DFT results

compound	space group	case	functional	remark	result	experimental value
γ-Ge3N4	Fd-3m	+1.5% biaxial strain in the (001) plane, other dimensions held	PBEsol	-	mean nearest-neighbour distance 1.943 Å; minimum first-shell distance around N 1.921 Å; maximum first-shell N–neighbour separation r_max 2.018 Å	-
monoclinic HfTiVN₃	C2/m, No. 12	-	RPBE	doubtful: it includes the strain energy of another functional's geometry	formation enthalpy -1.48 eV/atom	-
trigonal ZrNbN₂	P3m1, No. 156	-	PBE	-	electronic density of states at the Fermi level N(EF) 0.809 states/eV per atom; average band velocity magnitude at EF 2.683 10⁵ m/s	-
trigonal LiBaGaF₆	P3̄1c, No. 163	-	SevenNet-0+D3(BJ) (machine-learned potential)	-	C44 30.97 GPa; Poisson's ratio (Voigt–Reuss–Hill average) 0.317; polycrystalline longitudinal sound velocity 4.355 km s⁻¹; vt (polycrystal) 2.255 km s⁻¹; Debye temperature from elastic wave velocities 305.3 K	-
rhombohedral WNb₂Mo₃Co₇	R3m, No. 160	-	MACE-MPA-0 (machine-learned potential)	-	formation enthalpy -0.05 eV/atom	-
Hf2WMo3N6	P3m1	at 3 GPa	PBEsol	-	volume per atom 10.3 A^3/atom	-
orthorhombic TiNbO₄	Pmma, No. 51	-1.5% [010] uniaxial strain	r2SCAN	-	cell length a 3.888 Å; lattice constant b 6.056 Å; c lattice constant 9.229 Å; calculated density 3.130 g cm⁻³; mean nearest-neighbour distance 1.892 Å; minimum first-shell distance around Nb 1.844 Å	-
monoclinic HfTiGe₂	P2₁/m, No. 11	-	PBEsol	-	formation enthalpy -0.69 eV/atom	-
Ag3Sn	Pm-3m	-	optB88-vdW	-	D(E) averaged from about 0.2 eV below to about 0.2 eV above EF 0.315 states/eV per atom; average band velocity magnitude at EF 11.25 10⁵ m/s	-
beta-WC	-	-1% (110) biaxial strain	PBEsol	-	volume per atom 10.1 A^3/atom	unstrained WC (P-6m2): volume 10.38 Å³/atom (300 K, diffraction)
GaAlP2	P3m1	+1.2% biaxial strain in the (11-20) plane	PBEsol	-	direction-averaged hole mass mh (harmonic mean) 0.292 m0	-
Nb4VC2N3	P-6m2	-	MACE-MPA-0 (machine-learned potential)	-	lowest q = 0 optical phonon frequency ν_opt (minus sign if imaginary) 87.98 cm⁻¹	-
rhombohedral VMoC₂	R3̄m, No. 166	-	PBEsol	-	cell length a 2.988 Å; c lattice constant 14.70 Å; calculated density 7.494 g cm⁻³; mean nearest-neighbour distance 2.098 Å	-
CdSnSTe	R3m	-	PBE	-	calculated density 6.053 g cm⁻³; mean nearest-neighbour distance 2.907 Å; cell length a 4.238 Å; c lattice constant 20.68 Å; mean distance d_avg of the 6 nearest atoms from the Cd site 2.944 Å	-
chalcopyrite BeGeP₂	-	-	RPBE	-	volume per atom 18.1 A^3/atom	-
monoclinic Ag₂P₂S₃Te₃	Cm, No. 8	-	PBE+D3(BJ)	doubtful: it includes the strain energy of another functional's geometry	formation enthalpy -0.10 eV/atom	-